Calculated properties

C6I2N4S2 (space group P21/c), at a pressure of 6 GPa / LDA / calculated bandgap 0.4 eV
CdSnO3 (space group R-3), at 10 GPa / vdW-DF2 / cell volume per atom 13 Å³/atom
α-WB (space group I41/amd) / PBEsol / cell volume per atom 10 Å³/atom; vs measured: volume = 10.27 Å³/atom (diffraction)
LaCuOS (space group P4/nmm), in the unit cell of LaCuOSe / evGW@r2SCAN / calculated E_g (direct) 3.455 eV; vs measured: unstrained LaCuOS (tetragonal layered LaCuOS-type, P4/nmm): band gap = 3.14 eV (powder, optical absorption edge)
C4H16Cl6N2Pt (space group Immm), at a pressure of 8 GPa / HSE06+D3 / maximum distance from C to its first-shell neighbors 1.083 angstrom / ΔV/V -28.08 %
Sc2CoAlO6 (space group R3) / HSE06 / calculated bandgap 4.3 eV
SrAl2TiO6 (space group R32), in the unit cell of SrAl2ZrO6 / HSE06 / calculated bandgap 3.1 eV
NpPt (space group Cmcm), (001)-plane biaxial strain: +1% / PET-OMat-S (machine-learned potential) / frequency of the lowest Γ-point optical mode (negative values denote imaginary frequencies) 50.49 cm-1